First-principles data

Task: estimate the DFT-PBEsol result for MnFeGe (space group Pmmn) (+2.4% biaxial strain in the (001) plane).
Answer: longest distance from Fe to its first shell of neighbours 2.657 Å and strain normal to the (001) plane -1.723 %

When N2 (Pa-3) is measured, the optical gap is 8.5 eV (film, 6 K, VUV absorption).
Q: What does rSCAN give for N (space group P42/mnm)?
A: The calculated band gap is 7.16 eV.

Q: What does PET-MAD-S 1.6 (machine-learned potential) give for Pd2BaSb2 (space group I4/mmm)?
A: The volume is 24.9 Å³/atom.

Experimentally, CF4 (C2/c) has a = 8.435, b = 4.32, c = 8.48 Å (diffraction, on the paper's own axes).
Task: estimate the HSE06+D3 result for α-CF4 (space group C2/c) (P = 3 GPa) (remark: doubtful: the pseudopotential, basis or grid may have caused an error).
Answer: lattice constant a 8.028 Å, lattice constant b 3.983 Å, lattice constant c 7.745 Å, density 2.691 g/cm³ and change in volume -17.81 %

Task: estimate the DFT-PBEsol result for Pd3V2 (space group I4/mmm) (ε_[110] = +3%, uniaxial).
Answer: volume 13.9 Å³/atom

As measured, IrMo (Pmma) has a volume of 14.64 Å³/atom (diffraction).
Q: What does DFT-r2SCAN give for IrMo (space group R-3m)?
A: The volume is 14.9 Å³/atom.

Task: estimate the DFT (LDA) result for SnIrZrLi (space group F-43m).
Answer: lowest optical phonon at the zone centre (negative if imaginary) 158.6 cm⁻¹

Q: What does DFT-PBEsol give for HgMgGe2P4 (space group I-4) (uniaxially strained by +2.4% along [001], zero transverse strain)?
A: The onset of strong absorption (10 per μm) is 1.701 eV, the reflectance at 589 nm is 44.76 %, the refractive index at 589 nm is 4.190, the extinction coefficient at 589 nm is 1.846, the refractive index at 193 nm is 1.415 and the extinction coefficient at 193 nm is 2.424.

Q: What does HSEsol give for TaBiO4 (space group P2/c) (using the InTaO4 cell parameters)?
A: The mean electron effective mass is 0.84 m_e.

Task: estimate the DFT-PBEsol result for BiAuCs2 (space group Cmcm).
Answer: hole mass (harmonic mean over directions) 1.129 m_e, shear modulus (Hill average) 4.42 GPa, Young's modulus (Hill average) 11.89 GPa, Poisson's ratio (Hill average) 0.344 and longitudinal speed of sound in a polycrystal 1.683 km/s

Q: What does DFT-r2SCAN give for Tl2O6BrCl (space group R3m)?
A: The bulk modulus is 23 GPa.

Q: What does rVV10 give for C15H7Cl2N4O2 (space group P21/c)?
A: The calculated band gap is 0.26 eV.

Q: What does PET-OMat-S (machine-learned potential) give for Sn5Pb4Si3 (space group P3m1)?
A: The volume is 34.4 Å³/atom.

Task: estimate the DFT-r2SCAN result for Ni4PtFe (space group C2/m) (applied [001]–[010] shear of +1.8%).
Answer: density of states within about 0.2 eV of the Fermi level 0.639 states/eV per atom, spin polarisation near the Fermi level -55.66 % and largest spin moment on one atom 3.147 μB

Q: What does DFT-HSE06 give for BiCaCsBr6 (space group P-31m)?
A: The formation energy is -1.55 eV/atom.

Q: What does r²SCAN+D3(BJ) give for BiAs7S12 (space group Pm) (-1.6% biaxial strain parallel to (010))?
A: The energy relative to the unstrained cell is 1.533 meV/atom and the mean in-plane stress, positive in tension is -0.718 GPa.

Task: estimate the DFT-PBEsol result for MgPb2Zn3Te6 (space group Pmm2).
Answer: volume 34.1 Å³/atom

Task: estimate the DFT-HSE06 result for SnIn2Au4Ca (space group R-3m).
Answer: formation energy -0.31 eV/atom

Q: What does DFT-PBEsol give for AlZnV4C2 (space group P-6m2) (ε_[1-100] = +3%, uniaxial)?
A: The density of states within about 0.2 eV of the Fermi level is 0.554 states/eV per atom, the energy relative to the unstrained cell is 9.680 meV/atom and the uniaxial stress, positive in tension is 8.820 GPa.

Task: estimate the DFT-PBEsol result for Ga2Nb2ZrHf (space group I4mm).
Answer: calculated band gap 0.00 eV

Measurements on C4H4N8 (P21/c) find a = 7.488, b = 5.266 Å (single crystal, 93 K, single-crystal X-ray diffraction, on the paper's own axes).
Q: What does HSE06+D3 give for C4H4N8 (space group P21/c) (P = 0.5 GPa)?
A: The lattice constant a is 7.375 Å, the lattice constant b is 5.253 Å, the lattice constant c is 9.253 Å, the density is 1.679 g/cm³, the mean distance to the nearest neighbour is 1.182 Å and the shortest distance from H to its first shell of neighbours is 1.073 Å.

Task: estimate the DFT-r2SCAN result for hexagonal InNi3.
Answer: bulk modulus 168 GPa

Task: estimate the DFT-HSE06 result for GaAl5N5As (space group P1) (-1.2% biaxial strain parallel to (001)).
Answer: lattice constant a 4.554 Å, lattice constant b 5.525 Å, lattice constant c 6.534 Å, density 4.048 g/cm³, mean distance to the nearest neighbour 1.932 Å and shortest distance from N to its first shell of neighbours 1.878 Å

Q: What does DFT-PBEsol give for CuAu-ordered Ga2PAs (space group P-4m2) (-1% biaxial strain parallel to (001)) (remark: doubtful: the k-mesh, or the interpolation on it, may be too coarse)?
A: The mean electronic relative permittivity is 12.07.

Task: estimate the HSE06+D3(BJ) result for C14H10 (space group P21) (P = 6 GPa) (remark: doubtful: the cell isn't fully relaxed).
Answer: calculated smallest direct gap 3.163 eV

Task: estimate the DFT-PBEsol result for NdKO2 (space group R-3m).
Answer: volume 16.9 Å³/atom

Task: estimate the HSE06+D3 result for C6H16Al2Cl4N2 (space group P-1) (-1% uniaxial strain along [010]).
Answer: lattice constant a 6.765 Å, lattice constant b 7.253 Å, lattice constant c 8.138 Å, density 1.515 g/cm³, mean distance to the nearest neighbour 1.310 Å and shortest distance from Cl to its first shell of neighbours 2.112 Å

Q: What does DFT (LDA) give for FeSn2 (space group Fddd) (spins ferromagnetic)?
A: The net magnetic moment is 0.51 μB/atom.

Task: estimate the DFT-HSE06 result for Ti3Sn2S3Se7 (space group P3m1).
Answer: calculated band gap 0.76 eV

Task: estimate the DFT-PBEsol result for BiScSr2O6 (space group Fm-3m).
Answer: formation energy -2.45 eV/atom

Q: What does SevenNet-0 (machine-learned potential) give for FePrSi (space group P4/nmm) (remark: doubtful: it relaxed to a cell whose proportions differ from the given one's by over 8%)?
A: The volume is 19.7 Å³/atom.

Task: estimate the DFT-HSE06 result for YGaSnSi (space group P4/mmm) (+3% biaxial strain in the (110) plane, other dimensions held).
Answer: density of states within about 0.2 eV of the Fermi level 0.331 states/eV per atom, energy relative to the unstrained cell 19.61 meV/atom and mean in-plane stress, positive in tension 4.572 GPa